Y3CoZn2Al3 in P-62m | SevenNet-l3i5 (machine-learned potential) | formation energy: -0.5 eV/atom
Co3Ni2 in P4/mmm | r2SCAN meta-GGA | formation energy: 0.0 eV/atom
CsHS (cesium bisulfide) in P21/m | HSE06 hybrid DFT | formation energy: -0.9 eV/atom [experiment: CsHS (Pm-3m): formation enthalpy = -0.909 eV/atom (298 K)]
CaPdPtGe2 in I-4m2 | DFT (PBEsol) | formation energy: -0.8 eV/atom
IrGe in P213 | DFT (PBEsol) | formation energy: -0.2 eV/atom [experiment: IrGe (Pnma): formation enthalpy = -66.2 kJ/mol (by direct synthesis calorimetry)]
Hg3RbK2Bi2 in P3m1 | r2SCAN meta-GGA | formation energy: -0.3 eV/atom
Ni2PdIn2 in P3m1 | r²SCAN-L | formation energy: -0.2 eV/atom
Tl2TaSBr5 in I4mm | DFT-LDA (remark: doubtful: it includes the strain energy of another functional's geometry) | formation energy: -1.0 eV/atom